Simulation summary

As measured, BAs (F-43m) has a volume of 13.63 Å³/atom (diffraction). HSE06+D3 gives cubic BAs (space group F-43m) a mean atomic volume of 13.2 Å³/atom. HSE06 gives body-centered cubic V a magnetic moment per atom of 0.72 μ_B/atom. Experiment gives MoSi2 (I4/mmm) a formation enthalpy of -131 kJ/mol (298 K, thermochemical tables). r²SCAN gives alpha-MoSi2 (space group I4/mmm) an E_f of -0.47 eV per atom. Measurements on NaS2Yb (R-3m) find a volume of 22.07 Å³/atom (diffraction). r2SCAN0 gives rhombohedral NaS2Yb (space group R-3m, #166) a mean atomic volume of 21.8 Å³/atom. In experiments on InN (P63mc), the band gap is 0.69 eV (wurtzite, 298 K). PBE+D3 gives hexagonal InN a calculated bandgap energy of 0.00 eV. As measured, GeTe (Fm-3m) has a volume of 27.16 Å³/atom (diffraction). HSE06+D3 gives cubic GeTe (space group Fm-3m, #225) a mean atomic volume of 25.1 Å³/atom. As measured, AlClO (Pmmn) has a = 3.61, b = 3.62, c = 7.67 Å (diffraction, on the paper's own axes). BEEF-vdW predicts that orthorhombic AlClO (space group Pmmn, #59) has a length of lattice vector a of 3.184 angstrom, a cell parameter along the b axis of 3.655 angstrom and a lattice parameter c of 8.185 angstrom. optB86b-vdW predicts that monoclinic Ba2O4Ti has a calculated bandgap energy of 4.29 eV. vdW-DF2 gives cubic Ga5O12Y3 (space group Ia-3d, #230) an E_f of -2.75 eV per atom. revPBE+D3 predicts that monoclinic Cu3KS2 (space group C2/m, #12) has an E_f of -0.45 eV per atom. When InSe (R3m) is measured, the smallest direct gap is 1.35 eV (rhombohedral). r2SCANh predicts that rhombohedral InSe has a calculated direct band gap of 1.37 eV. PBEsol predicts that AlBr3 (space group P21/c) (remark: it relaxed far from the starting structure) has a length of lattice vector a of 7.269 angstrom, a cell parameter along the b axis of 10.250 angstrom, a lattice parameter c of 8.460 angstrom and a ∠(a, c) of 94.04 deg. PBE+D3 gives trigonal AlF6LiSr (space group P-31c, #163) an E_f of -3.61 eV per atom. In experiments on LiMgO4V (Cmcm), a = 5.628, b = 8.612, c = 6.238 Å (293 K, diffraction, on the paper's own axes). PBEsol gives orthorhombic LiMgO4V (space group Cmcm, #63) a length of lattice vector a of 5.616 angstrom, a cell parameter along the b axis of 8.573 angstrom and a lattice parameter c of 6.226 angstrom. Experiment gives S3SnZr (Pnma) a = 9.188, b = 3.717, c = 13.839 Å (diffraction, on the paper's own axes). revPBE+D3 predicts that orthorhombic S3SnZr (space group Pnma, #62) has a length of lattice vector a of 8.974 angstrom, a cell parameter along the b axis of 3.689 angstrom and a lattice parameter c of 13.489 angstrom. Experiment gives HLi (Fm-3m) a refractive index of 1.9 (prism indices at 436-589 nm extrapolated to infinite wavelength). B3LYP gives cubic HLi (space group Fm-3m, #225) (remark: of the electrons alone, at long wavelengths) a refractive index of 1.92 and a birefringence of 0.000. Experimentally, Al5O12Y3 (Ia-3d) has a = 12 Å (cubic). RPBE gives YAG (Al5O12Y3) (space group Ia-3d, #230) a length of lattice vector a of 12.210 angstrom. In the lab, Ba3V4O13 (C2/c) shows a volume of 16.68 Å³/atom (diffraction). r2SCAN+rVV10 gives Ba3V4O13 (space group C2/c) a mean atomic volume of 16.4 Å³/atom. Measurements on Zn4Si2O7(OH)2·H2O (Imm2) find a volume of 11.48 Å³/atom (diffraction). PBE gives Zn4Si2O7(OH)2·H2O (space group Imm2) a mean atomic volume of 12.0 Å³/atom. Experimentally, AuCdCsS2 (Cmme) has a volume of 27.93 Å³/atom (diffraction). PBEsol gives orthorhombic AuCdCsS2 (space group Cmme, #67) a mean atomic volume of 27.4 Å³/atom. r²SCAN gives D022 Ni3V a cohesive energy E_coh of 4.86 eV per atom. When O4PYb (I41/amd) is measured, the formation enthalpy is -1937 kJ/mol (powder, 298 K, oxide-melt drop solution calorimetry). r2SCAN0 predicts that xenotime O4PYb has an E_f of -3.30 eV per atom. Experimentally, YTaO4 (P2/c) has a band gap of 5.1 eV (powder, absorption edge and luminescence excitation). revTPSS predicts that M'-YTaO4 (space group P2/c) has a calculated bandgap energy of 4.13 eV. PBE+D3 gives cyanospinel C4HgK2N4 an incompressibility of 16 GPa.